Calculated properties

According to PBEsol+D3(BJ), NaNO2 (Imm2) (remark: doubtful: it includes the strain energy of another functional's geometry) has a ΔEf of -1.0 eV/atom. When it is measured, the formation enthalpy is -358.7 kJ/mol (298 K).
According to r2SCAN+rVV10, PdCuSi4 (R-3m) has a ΔEf of 0.0 eV/atom.
According to DFT-PBEsol, O5Ta2 (Pmmn) has a ΔEf of -2.9 eV/atom. When O5Ta2 (phase not stated) is measured, the formation enthalpy is -489 kcal/mol (298 K).
According to DFT-PBE, Li4C2SO5 (C2) (remark: doubtful: it includes the strain energy of another functional's geometry) has a ΔEf of -1.6 eV/atom.
According to DFT-PBEsol, CoIrNiSi6 (Imm2) has a ΔEf of -0.5 eV/atom.
At the SevenNet-l3i5 (machine-learned potential) level, GeS2Se2Sn (P21/m) (remark: doubtful: it includes the strain energy of another functional's geometry) shows a ΔEf of -0.2 eV/atom.
According to DFT-PBEsol, Nb2AlC MAX phase (P63/mmc) (remark: doubtful: it includes the strain energy of another functional's geometry) has a ΔEf of -0.6 eV/atom.
According to PET-OMAD-S (machine-learned potential), AlBMo MAB phase (Cmcm) has a ΔEf of -0.5 eV/atom. In experiments on it, the formation enthalpy is -132 kJ/mol (layered orthorhombic AlBMo, ceramic, 298 K, thermal analysis and calorimetry with literature data for MoB and Al).
According to SevenNet-l3i5 (machine-learned potential), Cd2MgO6Zn3 (R3) has a ΔEf of -1.5 eV/atom.
At the PET-MAD-S 1.6 (machine-learned potential) level, AlGa5PSb5 (Cm) shows a ΔEf of -0.3 eV/atom.
According to SevenNet-l3i5 (machine-learned potential), N5Sc3Y2 (C2/m) has a ΔEf of -1.8 eV/atom.
At the SevenNet-l3i5 (machine-learned potential) level, Hf4TiC5 (R-3m) shows a ΔEf of -1.0 eV/atom.